Simulation summary

Q: What does HSE06, as a correction to r2SCAN give for the B2 O6 Sr1 Th1 (100) surface (Pmn2$_1$, No. 31) (against: GaN)?
A: The IP (HSE06) is 7.76 eV and the electron affinity (EA) from the HSE06 hybrid functional is 1.16 eV.

Q: What does HSE06, as a correction to r2SCAN+rVV10 give for the (10-11) surface of Mn2SnO6 (P-31m)?
A: The IP (HSE06) is 8.52 eV and the HSE06 electron affinity of the most stable surface is 5.44 eV.

Task: estimate the HSE06, as a correction to r2SCAN+rVV10 result for the Cd1 Cu2 S2 Se2 Si1 (100) surface (C2, No. 5).
Answer: IP (HSE06) 5.44 eV and electron affinity (EA) from the HSE06 hybrid functional 3.53 eV

Task: estimate the HSE06, as a correction to r2SCAN+rVV10 result for the (001) surface of RbH3C4O4Cl4 (P-1).
Answer: IP (HSE06) 8.01 eV and HSE06 electron affinity of the most stable surface 2.22 eV

Task: estimate the HSE06, as a correction to r2SCAN result for the Ca2 Hf1 O4 (111) surface (Pbam, No. 55).
Answer: IP (HSE06) 5.93 eV and electron affinity (EA) from the HSE06 hybrid functional 0.46 eV

Q: What does HSE06, as a correction to r2SCAN+rVV10 give for the Cs2 Cu2 Li2 Te3 (001) surface (I$\bar{4}$m2, No. 119)?
A: The IP (HSE06) is 1.04 eV and the HSE06 electron affinity of the most stable surface is -0.70 eV.

Task: estimate the HSE06, as a correction to r2SCAN+rVV10 result for the H2 O4 Pb3 (11$\bar{2}$0) surface (R3c, No. 161).
Answer: IP (HSE06) 5.34 eV and electron affinity (EA) from the HSE06 hybrid functional 2.38 eV

Q: What does HSE06, as a correction to r2SCAN+rVV10 give for the Cr2 Hf1 O8 (0001) surface (P$\bar{3}$m1, No. 164)?
A: The IP (HSE06) is 9.55 eV and the electron affinity (EA) from the HSE06 hybrid functional is 6.15 eV.

Q: What does HSE06, as a correction to r2SCAN+rVV10 give for the gallium trichloride (20$\bar{1}$) surface (C2/m, No. 12) (against: GaAs) (remark: about 0.4 eV less on a face of like energy)?
A: The IP (HSE06) is 8.97 eV and the electron affinity (EA) from the HSE06 hybrid functional is 3.52 eV.

Task: estimate the HSE06, as a correction to r2SCAN result for the O6 Sc1 Y3 (21$\bar{3}$4) surface (R$\bar{3}$, No. 148) (remark: about 0.3 eV less on a face of like energy).
Answer: IP (HSE06) 6.24 eV and electron affinity (EA) from the HSE06 hybrid functional 0.02 eV

Q: What does HSE06, as a correction to r2SCAN+rVV10 give for the Ge1 Mo2 Nb2 S8 (001) surface (P2$_1$/c, No. 14)?
A: The IP (HSE06) is 4.91 eV and the electron affinity (EA) from the HSE06 hybrid functional is 3.61 eV.

Q: What does HSE06, as a correction to r2SCAN give for the gadolinium borate (011) surface (Pnma, No. 62) (against: SiC) (remark: about 1.0 eV more on a face of like energy; the crystal distorts in a learned potential)?
A: The IP (HSE06) is 6.74 eV and the electron affinity (EA) from the HSE06 hybrid functional is 0.22 eV.

Task: estimate the HSE06, as a correction to r2SCAN+rVV10 result for the (110) surface of ZnTe (F-43m).
Answer: IP (HSE06) 5.63 eV and electron affinity (EA) from the HSE06 hybrid functional 3.31 eV
In experiments on it, the ionisation energy is 5.76 eV ((110) face). In experiments on ZnTe (zincblende, F-43m), the electron affinity is 3.53 eV (300 K).

Task: estimate the HSE06, as a correction to r2SCAN+rVV10 result for the (010) surface of CsTbBr4 (P-1) (against: Si) (remark: about 0.7 eV more on a face of like energy; 4f levels left out).
Answer: IP (HSE06) 7.31 eV and electron affinity (EA) from the HSE06 hybrid functional 2.40 eV

Task: estimate the HSE06, as a correction to r2SCAN result for the (101) surface of LaBO3 (Pnma) (against: GaN).
Answer: IP (HSE06) 6.62 eV and electron affinity (EA) from the HSE06 hybrid functional -0.05 eV

Task: estimate the HSE06, as a correction to r2SCAN+rVV10 result for the (010) surface of Zn3Ga8O3N8HF (Cmc21).
Answer: IP (HSE06) 8.67 eV and HSE06 electron affinity of the most stable surface 6.19 eV

Task: estimate the HSE06, as a correction to r2SCAN+rVV10 result for the Ba3 H2 O6 Si2 (01$\bar{1}$5) surface (R$\bar{3}$m, No. 166) (against: Si).
Answer: IP (HSE06) 6.42 eV and electron affinity (EA) from the HSE06 hybrid functional 0.50 eV

Q: What does HSE06, as a correction to r2SCAN give for the (010) surface of Ga2MoO6 (Pbcn)?
A: The IP (HSE06) is 7.23 eV and the electron affinity (EA) from the HSE06 hybrid functional is 4.12 eV.

Q: What does HSE06, as a correction to r2SCAN give for the (110) surface of M-type GdTaO4 (C2/c) (against: SiC)?
A: The IP (HSE06) is 6.20 eV and the electron affinity (EA) from the HSE06 hybrid functional is 0.50 eV.

Task: estimate the HSE06, as a correction to r2SCAN+rVV10 result for the (0001) surface of BSe (P63mc).
Answer: IP (HSE06) 5.10 eV and HSE06 electron affinity of the most stable surface 2.62 eV

Task: estimate the HSE06, as a correction to r2SCAN+rVV10 result for the ilmenite-type NiMnO$_3$ (0001) surface.
Answer: IP (HSE06) 6.24 eV and HSE06 electron affinity of the most stable surface 2.97 eV

Task: estimate the HSE06, as a correction to r2SCAN+rVV10 result for the Cu1 K1 Se1 (11$\bar{2}$4) surface (P6$_3$/mmc, No. 194) (remark: about 0.4 eV less on a face of like energy).
Answer: IP (HSE06) 3.57 eV and HSE06 electron affinity of the most stable surface 2.15 eV

Task: estimate the HSE06, as a correction to r2SCAN+U+rVV10 result for the O22 Re2 W5 (001) surface (C2, No. 5).
Answer: IP (HSE06) 9.59 eV and HSE06 electron affinity of the most stable surface 6.28 eV

Task: estimate the HSE06, as a correction to r2SCAN+rVV10 result for the Cd1 Li1 Na1 S4 Sn1 (010) surface (Pc, No. 7) (against: water).
Answer: IP (HSE06) 6.13 eV and electron affinity (EA) from the HSE06 hybrid functional 3.08 eV

Task: estimate the HSE06, as a correction to r2SCAN+rVV10 result for the B1 S4 W1 (001) surface (P2$_1$, No. 4) (atoms: as cut, against: water).
Answer: IP (HSE06) 5.94 eV and electron affinity (EA) from the HSE06 hybrid functional 3.49 eV

Task: estimate the HSE06, as a correction to r2SCAN+rVV10 result for the Nd1 O3 Rh1 (100) surface (P2$_1$/m, No. 11) (remark: about 1.9 eV less on a face of like energy; 4f levels left out).
Answer: IP (HSE06) 5.36 eV and HSE06 electron affinity of the most stable surface 2.91 eV

Task: estimate the HSE06, as a correction to r2SCAN+rVV10 result for the Cu2 Lu1 O4 Y1 (10$\bar{1}$4) surface (R$\bar{3}$m, No. 166) (against: GaAs).
Answer: IP (HSE06) 5.33 eV and electron affinity (EA) from the HSE06 hybrid functional 1.35 eV

Task: estimate the HSE06, as a correction to r2SCAN+rVV10 result for the As3 Ca1 Cs3 Mg1 Zn1 (100) surface (Aem2, No. 39).
Answer: IP (HSE06) 1.74 eV and HSE06 electron affinity of the most stable surface 0.04 eV

Q: What does HSE06, as a correction to r2SCAN+rVV10 give for the (100) surface of CdBrCl (Pnma)?
A: The IP (HSE06) is 8.20 eV and the HSE06 electron affinity of the most stable surface is 4.41 eV.

Task: estimate the HSE06, as a correction to r2SCAN+rVV10 result for the Ag1 Ga5 Te8 (001) surface (P$\bar{4}$2m, No. 111).
Answer: IP (HSE06) 5.03 eV and HSE06 electron affinity of the most stable surface 4.03 eV

Q: What does HSE06, as a correction to r2SCAN+rVV10 give for the Al1 F1 O4 Sr3 (101) surface (I4/mcm, No. 140)?
A: The IP (HSE06) is 6.03 eV and the electron affinity (EA) from the HSE06 hybrid functional is 0.00 eV.

Q: What does HSE06, as a correction to r2SCAN give for the orthorhombic calcium hafnate (010) surface (remark: from the mean of two faces 1.5 eV apart; about 1.2 eV more on a face of like energy)?
A: The IP (HSE06) is 6.34 eV and the electron affinity (EA) from the HSE06 hybrid functional is 0.19 eV.